## ScC6As (space group P63mc)
r²SCAN results
formation energy: 0.75 eV per atom

## ordered In0.2Al0.8N (space group Cmc21)
HSE06 results
formation energy: -1.15 eV per atom

## InP4N6 (space group C2/m)
r²SCAN results
formation energy: -0.37 eV per atom

## PbTiO3 (lead(II) titanate) (space group P63mc)
r²SCANh results
formation energy: -2.51 eV per atom
experimental value: PbTiO3 (P4mm): formation enthalpy = -1191 kJ/mol (single crystal, 298 K, Knudsen effusion mass spectrometry with DSC heat capacities)

## CoIr2Sn3 (space group Amm2)
r²SCAN results
formation energy: -0.14 eV per atom

## CaCdHf2O6 (space group R3)
r²SCAN results
formation energy: -3.19 eV per atom

## ScTe3 (space group Cmcm)
vdW-DF3-opt2 results
formation energy: -0.73 eV per atom

## rutile hafnium(IV) oxide (space group P42/mnm)
HSE06 results
formation energy: -3.60 eV per atom
experimental value: HfO2 (phase not stated): formation enthalpy = -1147.7 kJ/mol

## Ba5Nb2O9 (space group I4/mmm)
HSE06 results
formation energy: -2.77 eV per atom

## NbAsO4 (space group Pna21)
r²SCAN results
formation energy: -2.18 eV per atom

## BiSb7O19 (space group Pc)
r²SCAN results
formation energy: -1.42 eV per atom

## Zr3Ni3Sb4 (space group I-43d)
r²SCAN results
formation energy: -0.72 eV per atom

## Cu3ZnGa3 (space group R3m)
r²SCAN results
formation energy: -0.06 eV per atom

## CaBeAsP (space group P21/m)
r²SCAN results
formation energy: -0.81 eV per atom

## K4PbGe3 (space group P-4b2)
r²SCAN results
formation energy: -0.29 eV per atom

## BNH (space group Cm)
r²SCAN+D4 results
formation energy: -0.84 eV per atom

## La2BeSiO6 (space group Fm-3m)
r²SCAN results
formation energy: -3.28 eV per atom

## Li2HgSiTe4 (space group I-42m)
HSE06+D3 results
formation energy: -0.52 eV per atom

## Ca2In2O5 (space group Cmcm)
HSE06 results
formation energy: -2.23 eV per atom

## Cu3Ge15O26 (space group P1)
r²SCAN results
formation energy: -1.51 eV per atom

## Li3Se4 (space group P1)
r²SCAN+rVV10 results
formation energy: -0.83 eV per atom

## Fe3Ge2O8 (space group P21/c)
r²SCAN+U results
formation energy: -1.77 eV per atom

## Ta4GeC3 (space group P63/mmc)
r²SCAN+rVV10 results
formation energy: -0.63 eV per atom

## KVMoO6 (space group Cm)
r²SCAN+rVV10 results
formation energy: -2.31 eV per atom

## Tc5BeSi2 (space group I4/mcm)
r²SCAN results
formation energy: -0.37 eV per atom

## SrRh2O4 (space group Pnma)
r²SCAN results
formation energy: -1.60 eV per atom

## BaTcO3 (space group Pm-3m)
HSE06 results
formation energy: -2.26 eV per atom

## CuRuSe4 (space group P21/c)
r²SCAN results
formation energy: -0.32 eV per atom

## BeSiO3 (space group Ibam)
HSE06 results
formation energy: -2.88 eV per atom

## Ag3BO3 (silver(I) orthoborate) (space group R32)
r²SCAN+rVV10 results
formation energy: -0.99 eV per atom

## CoGe2 (cobalt digermanide) (space group Fm-3m)
r²SCAN results
formation energy: -0.01 eV per atom

## Pb2ThS4 (space group I-42d)
r²SCAN results
formation energy: -1.29 eV per atom